Al5In (P4/mmm) was studied in r2SCAN, where its volume equals 17.6 Å³/atom.
The (010) surface of Ba3LaS4 (P2/c) (8.7 Å film) was studied in r2SCAN, where its mean distance to the nearest neighbour equals 2.969 Å, its distance between the film's outermost nuclei equals 6.423 Å and its shortest distance between two atoms equals 2.852 Å.
Within SCAN+rVV10, a (1 1 0)-oriented surface of Pd3Mo2 (I4/mmm) (7.7 Å thick film) is found to have a density of states within about 0.2 eV of the Fermi level of 0.869 states/eV per atom.
A (100) film of WCo2Ni (about 9 Å thick ({110} on the underlying tetragonal axes)) was studied in HSE06, where its density of states within about 0.2 eV of the Fermi level equals 0.706 states/eV per atom.
Within HSE12, a neutral nickel-on-rhodium antisite (next to 8 Ni and 4 Rh) in Ni2Rh3 (I4/mmm) (25-atom simulation cell) (remark: doubtful: the cells may be in different spin or electronic states, so their differences needn't come from the stated change) is found to have a density of states within about 0.4 eV of the Fermi level of 0.428 states/eV per atom.
Within evGW0@r2SCAN, substitutional platinum on the calcium site in brownmillerite-type Al2Ca2O5 (1 in every 8 substituted) is found to have a calculated widest gap near the Fermi level of 4.768 eV and a calculated gap between filled and empty levels of 4.768 eV.
A (11-20)-oriented surface of NiCaSi2 (P63/mmc) (9.6 Å thick film) was studied in SevenNet-0 (machine-learned potential), where its surface energy equals 0.79 J/m2.
Within M05-2X, Al3GaIn4Sb8 (R3m) is found to have a calculated widest gap near the Fermi level of 2.807 eV and a calculated gap between filled and empty levels of 2.807 eV.
Cl substituting for S (6-fold site) in Sc6ZrS8 (Fm-3m) (1 in 32) was studied in r2SCAN+D3(BJ)+SOC, where its density of states within about 0.4 eV of the Fermi level equals 0.489 states/eV per atom.
Within HSE06, Mo5TiTa2 (Fmmm) is found to have a density of states within about 0.4 eV of the Fermi level of 0.637 states/eV per atom.
The (110) surface of Ti2ZnAl (P4/mmm) (7.9 Å film) was studied in HSE06 (remark: doubtful: it includes the strain energy of another functional's geometry), where its surface energy equals 1.88 J/m2.
The (101) surface of CrIr (P4/mmm) (4.3 Å film) was studied in HSE06, where its work function equals 5.06 eV.
Within LDA+U, a (1 0 1)-oriented surface of Fe2MnF8 (I-42m) (8.7 Å thick film) (remark: not the ground state) is found to have a net moment of 1.36 μB/atom.
A (10-10)-oriented surface of BiMg5 (R32) (9.6 Å thick film) was studied in TM, where its calculated band gap equals 0.00 eV.
Ag6SbAsO8 (P23) was studied in LDA, where its density of states within about 0.4 eV of the Fermi level equals 0.376 states/eV per atom.
The neutral indium self-interstitial in Al5In3N6P2 (P3m1) (64-site supercell, all Δμ = 0 relative to the elemental phases) was studied in r2SCAN+D3(BJ), where its defect formation energy equals 5.04 eV.
Within PBEsol, AuCuSn (P4/nmm) is found to have a refractive index at 589 nm of 1.942, an extinction coefficient at 589 nm of 5.271 and an extinction coefficient at 193 nm of 1.825.
LiRbSe (P4/nmm) was studied in LDA (remark: doubtful: it includes the strain energy of another functional's geometry), where its energy of formation equals -1.25 eV/atom.
A neutral calcium vacancy in Pd3CaS4 (Pm-3n) (32-site supercell, all Δμ = 0 relative to the elemental phases) was studied in r2SCAN-L, where its defect formation energy equals 6.56 eV.
Within r2SCAN, P substituting for N in Y3NO3 (R-3m) (1 in 4) is found to have a calculated widest gap near the Fermi level of 2.038 eV and a calculated gap between filled and empty levels of 2.038 eV.
Experiment gives Ba2WO5 (Pnma) a band gap of 3.9 eV (powder, UV-vis diffuse reflectance). Ba2WO5 (Pnma) was studied in MS0, where its calculated widest gap near the Fermi level equals 3.165 eV and its calculated gap between filled and empty levels equals 3.165 eV.
Pt2ZrS2Se4 (P3m1) was studied in r2SCAN+D3(BJ), where its energy of formation equals -0.88 eV/atom.
Within PET-OMat-S (machine-learned potential), Sc8Rh4Co2NiPd (P2/m) is found to have a transverse speed of sound in a polycrystal of 2.575 km/s and an elastic Debye temperature of 337.4 K.
A (10-10)-oriented surface of Sc3O (R-3c) (6.4 Å thick film) was studied in SG4, where its work function equals 2.98 eV.